First-principles data

Formula & Symmetry & measured & Theory & Result \\
\hline
Sn$_{2}$KCsO$_{3}$ & #8 & - & r²SCAN, of the electrons alone, at long wavelengths & refractive index 2.095; birefringence 0.168 \\
gamma-CuI & F-43m & refractive index = 2.346 (marshite, at 589 nm, natural crystal) & r²SCAN, of the electrons alone, at long wavelengths & refractive index 2.387; birefringence 0.000 \\
sulvanite VCu$_{3}$S$_{4}$ & - & - & r²SCAN, of the electrons alone, at long wavelengths & refractive index 2.610; birefringence 0.000 \\
GaLiRb$_{2}$F$_{6}$ & #123 & - & r²SCAN, of the electrons alone, at long wavelengths & refractive index 1.472; birefringence 0.000 \\
Al$_{3}$Li$_{3}$SiCl$_{16}$ & #218 & - & r²SCAN, of the electrons alone, at long wavelengths & refractive index 1.535; birefringence 0.000 \\
BeCa$_{2}$Ge$_{2}$O$_{7}$ & #113 & - & PBEsol, of the electrons alone, at long wavelengths & refractive index 1.828; birefringence 0.016 \\
PbLiCl$_{3}$ & #161 & - & r²SCAN, of the electrons alone, at long wavelengths & refractive index 1.920; birefringence 0.029 \\
ullmannite-type IrSbS & - & - & r²SCAN, of the electrons alone & refractive index 3.820; birefringence 0.000 \\
Na$_{3}$MgC$_{2}$O$_{6}$Cl & #203 & refractive index = 1.514 (at 589 nm) & r²SCAN, of the electrons alone, at long wavelengths & refractive index 1.513; birefringence 0.000 \\
CuYAsI & #164 & - & r²SCAN, of the electrons alone, at long wavelengths & refractive index 2.905; birefringence 0.713 \\
Cu$_{3}$KS$_{2}$ & #12 & - & r²SCAN, of the electrons alone & refractive index 2.643 \\
orthorhombic perovskite ScSmO$_{3}$ & - & ScSmO3 (Pnma): refractive index = 2.07 (film, ellipsometry at 400 nm) & r²SCAN, of the electrons alone, at long wavelengths & refractive index 2.114; birefringence 0.057 \\
cubic Na$_{3}$Sb & #225 & - & r²SCAN, of the electrons alone, at long wavelengths & refractive index 2.836; birefringence 0.000 \\
BiNaS$_{2}$ & #15 & - & r²SCAN, of the electrons alone, at long wavelengths & refractive index 3.065; birefringence 0.633 \\
LiNaI$_{2}$ & #122 & - & r²SCAN, of the electrons alone, at long wavelengths & refractive index 1.660; birefringence 0.002 \\
NbSbO$_{4}$ & #9 & NbSbO4 (stibiocolumbite, Pna21): refractive index = 2.419 (single crystal, at 589 nm, middle principal value) & r²SCAN, of the electrons alone, at long wavelengths & refractive index 2.366; birefringence 0.069 \\
NaLiRa2F6 & P4/mmm & - & r²SCAN, of the electrons alone, at long wavelengths & refractive index 1.574; birefringence 0.000 \\
HfK$_{5}$Te$_{3}$Cl$_{3}$ & #11 & - & r²SCAN, of the electrons alone, at long wavelengths & refractive index 2.244; birefringence 1.034 \\
BaMg2F6 & P4/mmm & - & r²SCAN, of the electrons alone, at long wavelengths & refractive index 1.431; birefringence 0.037 \\
Ta$_{2}$B$_{2}$O$_{11}$C$_{2}$ & #8 & - & PBE, of the electrons alone, at long wavelengths & refractive index 1.656; birefringence 0.251 \\
TaPmO$_{4}$ & #13 & - & r²SCAN, of the electrons alone, at long wavelengths & refractive index 2.080; birefringence 0.109 \\
CoCaKH$_{6}$ & #216 & - & r²SCAN, of the electrons alone, at long wavelengths & refractive index 1.867; birefringence 0.000 \\
LuTlSe$_{2}$ & #166 & - & r²SCAN, of the electrons alone & refractive index 2.725; birefringence 0.150 \\
KCdCO$_{3}$F & #187 & - & r²SCAN, of the electrons alone, at long wavelengths & refractive index 1.621; birefringence 0.145 \\